PET-OMAD-S (machine-learned potential) gives 4H-Ge (space group P63/mmc) (-3% biaxial strain in the (0001) plane) (remark: without LO-TO splitting) a highest phonon wavenumber at q = 0 (without LO–TO splitting) of 299 cm-1. Experimentally, unstrained Ge (diamond type, Fd-3m) has a highest zone-centre phonon of 301 cm⁻¹ (Raman scattering).

PET-MAD-S 1.6 (machine-learned potential) gives In<sub>5</sub>Sb<sub>4</sub>As (space group No. 44) (remark: without LO-TO splitting) a highest phonon wavenumber at q = 0 (without LO–TO splitting) of 206 cm-1.

DFT (PBEsol) predicts that CsCu<sub>3</sub>S<sub>2</sub> (space group No. 12) (remark: without LO-TO splitting) has a highest phonon wavenumber at q = 0 (without LO–TO splitting) of 326 cm-1.

GFN1-xTB (tight binding) predicts that SiGe7 (space group P-43m) (+2% biaxial strain in the (110) plane) (remark: without LO-TO splitting) has a highest phonon wavenumber at q = 0 (without LO–TO splitting) of 295 cm-1.

optB88-vdW gives KCl (P = 4 GPa) (remark: without LO-TO splitting) a highest phonon wavenumber at q = 0 (without LO–TO splitting) of 200 cm-1. When KCl (Fm-3m) at ambient pressure is measured, the highest zone-centre phonon is 145.4 cm⁻¹.

DFT (PBE) gives Ni3Ga (space group Pm-3m) (on the lattice of Ni3Si) (remark: without LO-TO splitting) a highest phonon wavenumber at q = 0 (without LO–TO splitting) of 312 cm-1.

DFT (PBEsol) predicts that SnSi3 (space group Fmm2) (+1% uniaxial strain along [001]) (remark: without LO-TO splitting) has a highest phonon wavenumber at q = 0 (without LO–TO splitting) of 469 cm-1.

PET-OMAD-S (machine-learned potential) predicts that PtAuSn<sub>8</sub> (space group No. 21) (remark: without LO-TO splitting) has a highest phonon wavenumber at q = 0 (without LO–TO splitting) of 150 cm-1.

EAM (force field) gives TiPt<sub>4</sub>Al (space group No. 216) (remark: without LO-TO splitting) a highest phonon wavenumber at q = 0 (without LO–TO splitting) of 211 cm-1.

MACE-MPA-0 (machine-learned potential) predicts that Mg<sub>3</sub>CdHg<sub>4</sub>O<sub>8</sub> (space group No. 6) (remark: without LO-TO splitting) has a highest phonon wavenumber at q = 0 (without LO–TO splitting) of 565 cm-1.

MACE-MPA-0 (machine-learned potential) gives AgInO<sub>2</sub> (space group No. 156) (remark: without LO-TO splitting) a highest phonon wavenumber at q = 0 (without LO–TO splitting) of 516 cm-1. In the lab, AgInO2 (3-layer polytype, R-3m) shows a highest zone-centre phonon of 614 cm⁻¹ (powder, Raman).

PET-MAD-S 1.6 (machine-learned potential) predicts that SrTiZn<sub>6</sub>Ge<sub>3</sub> (space group No. 174) (remark: without LO-TO splitting) has a highest phonon wavenumber at q = 0 (without LO–TO splitting) of 231 cm-1.

EAM (force field) gives Pt<sub>4</sub>Au<sub>3</sub> (space group No. 160) (remark: without LO-TO splitting) a highest phonon wavenumber at q = 0 (without LO–TO splitting) of 155 cm-1.

DFT (PBE) gives Y<sub>2</sub>ScInN<sub>4</sub> (space group No. 119) ((001) in-plane biaxial strain of +4.5%, no out-of-plane cell relaxation) (remark: without LO-TO splitting) a highest phonon wavenumber at q = 0 (without LO–TO splitting) of 457 cm-1.

MACE-MPA-0 (machine-learned potential) gives Ba<sub>6</sub>SiN<sub>2</sub>Te (space group No. 187) (remark: without LO-TO splitting) a highest phonon wavenumber at q = 0 (without LO–TO splitting) of 342 cm-1.

rVV10 gives SnReS<sub>4</sub> (space group No. 187) (remark: without LO-TO splitting) a highest phonon wavenumber at q = 0 (without LO–TO splitting) of 382 cm-1.